Simulation summary

zinc-blende ZnSe in F-43m (-2% uniaxial strain along [111]) was studied in DFT (PBE), where its mean atomic volume equals 24.1 Å³/atom. Experiment gives unstrained ZnSe (F-43m) a volume of 22.55 Å³/atom (diffraction).
Within PET-OMat-S (machine-learned potential), LiPd4AuAl2 in R-3m, No. 166 is found to have a mean atomic volume of 14.7 Å³/atom.
Within MACE-MPA-0 (machine-learned potential), rhombohedral iron trifluoride in R-3c, No. 167 is found to have a mean atomic volume of 14.7 Å³/atom. Experiment gives it a volume of 12.98 Å³/atom (diffraction).
Within MEAM (force field), AlN in F-43m (+1% biaxial strain in the (111) plane) is found to have a mean atomic volume of 10.5 Å³/atom. As measured, unstrained AlN (P63mc) has a volume of 10.43 Å³/atom (diffraction).
aluminium tantalate (AlTaO4) in Cmc21, No. 36 was studied in DFT (r2SCAN), where its mean atomic volume equals 11.9 Å³/atom. Experimentally, AlTaO4 (C2/m) has a volume of 11.73 Å³/atom (diffraction).
CdI2-type vanadium dichloride was studied in PBE+D3(BJ) (remark: not the ground state), where its mean atomic volume equals 21.1 Å³/atom.
Within SevenNet-l3i5+D3(BJ) (machine-learned potential), Cd5HgZn2Se8 in P3m1, No. 156 (-2% uniaxial strain along [0001]) is found to have a mean atomic volume of 27.2 Å³/atom.
Within DFT (PBE), SiGe in P3m1, No. 156 (-0.8% biaxial strain in the (0001) plane) is found to have a mean atomic volume of 21.8 Å³/atom.
Within DFT (PBEsol), Al4PAs2Sb in Pmm2 is found to have a mean atomic volume of 23.7 Å³/atom.
Within PET-MAD-S 1.6 (machine-learned potential), hexagonal BTO in P63/mmc, No. 194 (-1% uniaxial strain along [1-100]) is found to have a mean atomic volume of 13.1 Å³/atom. Experiment gives unstrained BaTiO3 (P63/mmc) a volume of 13.21 Å³/atom (296 K, diffraction).
Within SevenNet-l3i5 (machine-learned potential), HfTaC2 in P4/mmm, No. 123 is found to have a mean atomic volume of 11.8 Å³/atom.
barium cadmium tantalate (Ba3CdTa2O9) in P-3m1, No. 164 (+1.5% biaxial strain in the (0001) plane) was studied in DFT (PBE), where its mean atomic volume equals 15.3 Å³/atom.
Within DFT (PBEsol), PbSi5 in P3m1, No. 156 (+2.4% uniaxial strain along [0001]) is found to have a mean atomic volume of 23.0 Å³/atom.
Within SevenNet-l3i5 (machine-learned potential), In3PAs2 in P3m1, No. 156 is found to have a mean atomic volume of 28.6 Å³/atom.
C3Si5 in Amm2 was studied in PET-OMAD-S (machine-learned potential), where its mean atomic volume equals 12.3 Å³/atom.
Within DFT (PBEsol), LiNaO in P4/nmm (-2.4% biaxial strain in the (001) plane) is found to have a mean atomic volume of 9.8 Å³/atom.